DFT results

Measurements on unstrained Au (Fm-3m) find a density of 19.302 g/cm³ (calculated from unit cell, X-ray). Calculations on fcc Au (-1.6% uniaxial deformation along [001]) with GGA-PBEsol yield a ρ of 19.25 g/cm^3, a nearest-neighbor distance averaged over all atoms of 2.875 angstrom, a shortest Au–neighbor distance in the first coordination shell of 2.875 angstrom, a distance from gold to the furthest atom in its first coordination sphere of 2.909 angstrom and a strain averaged over the two transverse directions of 0.770 %.

With GGA-PBE, we obtain for GaIn2NAs2 (Imm2) a ρ of 5.731 g/cm^3, a nearest-neighbor distance averaged over all atoms of 2.287 angstrom, a lattice constant a of 3.915 angstrom, a b of 12.22 angstrom, a c-axis lattice parameter of 5.610 angstrom and an average of the 4 shortest interatomic distances from the N site of 2.189 angstrom.

With r²SCAN, we obtain for Al5NP2As2 (R3m) a ρ of 3.108 g/cm^3, a nearest-neighbor distance averaged over all atoms of 2.249 angstrom, a lattice constant a of 3.789 angstrom, a c-axis lattice parameter of 46.52 angstrom and an average distance from the Al site to its first coordination shell of 2.315 angstrom.

With GGA-PBEsol, we obtain for Hf3ZrN4 (P2/m) a ρ of 12.39 g/cm^3 and a nearest-neighbor distance averaged over all atoms of 2.238 angstrom.

Calculations on NiFe5O8 (F-43m) with GGA-PBE yield a ρ of 5.277 g/cm^3, a nearest-neighbor distance averaged over all atoms of 1.934 angstrom, a lattice constant a of 8.370 angstrom and an average of the 4 shortest interatomic distances from the Ni site of 1.899 angstrom.

Calculations on ZrNbSr2O6 (P4/mmm) with GGA-PBEsol yield a ρ of 5.581 g/cm^3, a nearest-neighbor distance averaged over all atoms of 2.193 angstrom, a lattice constant a of 4.074 angstrom, a c-axis lattice parameter of 8.164 angstrom and an average of the 6 shortest interatomic distances from the Nb site of 2.024 angstrom.

With PBE+D3(BJ), we obtain for HfSSe (P63mc) a ρ of 6.901 g/cm^3, a nearest-neighbor distance averaged over all atoms of 2.580 angstrom, a lattice constant a of 3.660 angstrom, a c-axis lattice parameter of 12.01 angstrom and an average of the 6 shortest interatomic distances from the Hf site of 2.602 angstrom.

Calculations on GeTi3O8 (P-4m2) with GGA-PBEsol yield a ρ of 4.248 g/cm^3, a nearest-neighbor distance averaged over all atoms of 1.910 angstrom, a lattice constant a of 3.733 angstrom, a c-axis lattice parameter of 9.655 angstrom and an average of the 6 shortest interatomic distances from the Ge site of 1.904 angstrom.

Calculations on BiNbBr (P3m1) with PBE+D3(BJ) yield a ρ of 8.736 g/cm^3, a nearest-neighbor distance averaged over all atoms of 2.777 angstrom, a lattice constant a of 3.300 angstrom, a c-axis lattice parameter of 7.696 angstrom and an average of the 3 shortest interatomic distances from the Bi site of 3.069 angstrom.

With LDA, we obtain for TiZrC2 (P63mc) a ρ of 4.933 g/cm^3, a nearest-neighbor distance averaged over all atoms of 2.020 angstrom, a lattice constant a of 3.601 angstrom, a c-axis lattice parameter of 9.781 angstrom and an average of the 4 shortest interatomic distances from the Zr site of 2.165 angstrom.

In experiments on HfO2 (tetragonal, P42/nmc), the density is 10.01 g/cm³ (high-temperature phase). With GGA-PBEsol, we obtain for ferroelectric orthorhombic HfO2 a ρ of 10.70 g/cm^3, a nearest-neighbor distance averaged over all atoms of 2.054 angstrom, a lattice constant a of 5.205 angstrom, a b of 4.998 angstrom, a c-axis lattice parameter of 5.021 angstrom and a minimum nearest-neighbour distance for Hf of 2.026 angstrom.

Calculations on PbTi2Si (Pmn21) with GGA-PBE yield a ρ of 7.266 g/cm^3, a nearest-neighbor distance averaged over all atoms of 2.596 angstrom, a lattice constant a of 3.758 angstrom, a b of 7.299 angstrom, a c-axis lattice parameter of 5.515 angstrom and an average distance from the Ti site to its first coordination shell of 2.693 angstrom.

Experiment gives MgO (Fm-3m) a density of 3.58 g/cm³ (Irtran 5). Calculations on MgO (P42/mnm) with GGA-PBEsol yield a ρ of 2.697 g/cm^3, a nearest-neighbor distance averaged over all atoms of 1.954 angstrom, a lattice constant a of 5.506 angstrom, a c-axis lattice parameter of 3.275 angstrom and a minimum nearest-neighbour distance for Mg of 1.954 angstrom.

In experiments on BaGe (Cmcm), a = 5.057, b = 11.942, c = 4.299 Å (diffraction, on the paper's own axes). Calculations on BaGe (Cmcm) with GGA-PBEsol yield a ρ of 5.459 g/cm^3, a nearest-neighbor distance averaged over all atoms of 3.012 angstrom, a lattice constant a of 5.011 angstrom, a b of 12.02 angstrom, a c-axis lattice parameter of 4.242 angstrom and an average of the 2 shortest interatomic distances from the Ge site of 2.621 angstrom.

Calculations on Au4BeSe6 (R-3m) with GGA-PBE yield a ρ of 7.141 g/cm^3, a nearest-neighbor distance averaged over all atoms of 2.525 angstrom, a lattice constant a of 7.759 angstrom, a c-axis lattice parameter of 17.00 angstrom and an average of the 3 shortest interatomic distances from the Se site of 2.505 angstrom.

In the lab, AlSb (F-43m) shows a density of 4218 kg/m³ (298 K). With GGA-PBEsol, we obtain for AlSb (I-4m2) a ρ of 5.430 g/cm^3, a nearest-neighbor distance averaged over all atoms of 2.821 angstrom, a lattice constant a of 5.427 angstrom, a c-axis lattice parameter of 3.089 angstrom and a minimum nearest-neighbour distance for Al of 2.821 angstrom.

Calculations on CaPbH4 (Pmn21) with GGA-PBE yield a ρ of 5.282 g/cm^3, a nearest-neighbor distance averaged over all atoms of 2.305 angstrom, a lattice constant a of 3.653 angstrom, a b of 5.995 angstrom, a c-axis lattice parameter of 7.215 angstrom and an average of the 9 shortest interatomic distances from the Pb site of 2.561 angstrom.

Experiment gives unstrained NbC (Fm-3m) a density of 7780 kg/m³ (298 K). Calculations on rock-salt NbC ((001) plane strained biaxially by -2.4%) with GGA-PBEsol yield a ρ of 8.275 g/cm^3, a nearest-neighbor distance averaged over all atoms of 2.168 angstrom, a shortest C–neighbor distance in the first coordination shell of 2.168 angstrom, a distance from carbon to the furthest atom in its first coordination sphere of 2.239 angstrom and a (001) out-of-plane strain of 0.807 %.

With PBE+D3(BJ), we obtain for Mo3ZrS8 (P-6m2) a ρ of 4.825 g/cm^3, a nearest-neighbor distance averaged over all atoms of 2.440 angstrom, a lattice constant a of 3.239 angstrom, a c-axis lattice parameter of 24.08 angstrom and an average of the 6 shortest interatomic distances from the Zr site of 2.503 angstrom.

Measurements on SrS (Fm-3m) find a density of 3.7 g/cm³ (cubic, 288 K) and a = 6.023 Å (rock-salt). With GGA-PBEsol, we obtain for B1 SrS a ρ of 3.739 g/cm^3, a nearest-neighbor distance averaged over all atoms of 2.984 angstrom, a lattice constant a of 5.968 angstrom and an average of the 6 shortest interatomic distances from the S site of 2.984 angstrom.

With PBE+D3(BJ), we obtain for NbScPS2 (R3m) a ρ of 4.165 g/cm^3, a nearest-neighbor distance averaged over all atoms of 2.484 angstrom, a lattice constant a of 3.503 angstrom, a c-axis lattice parameter of 26.23 angstrom and an average of the 3 shortest interatomic distances from the S site of 2.474 angstrom.

Calculations on NbTaN (P4/nmm) with GGA-PBE yield a ρ of 12.03 g/cm^3, a nearest-neighbor distance averaged over all atoms of 2.235 angstrom, a lattice constant a of 3.147 angstrom, a c-axis lattice parameter of 8.025 angstrom and an average distance from the Nb site to its first coordination shell of 2.237 angstrom.

With GGA-PBEsol, we obtain for Bi2TiCd (R3m) a ρ of 8.585 g/cm^3, a nearest-neighbor distance averaged over all atoms of 2.843 angstrom, a lattice constant a of 4.361 angstrom, a c-axis lattice parameter of 20.37 angstrom and an average distance from the Bi site to its first coordination shell of 3.154 angstrom.

With GGA-PBE, we obtain for VRb4S4 (P-43m) ((110) plane strained biaxially by +1%) a ρ of 2.834 g/cm^3, a nearest-neighbor distance averaged over all atoms of 2.735 angstrom, a shortest V–neighbor distance in the first coordination shell of 2.250 angstrom, a distance from vanadium to the furthest atom in its first coordination sphere of 2.250 angstrom and a (110) out-of-plane strain of -0.793 %.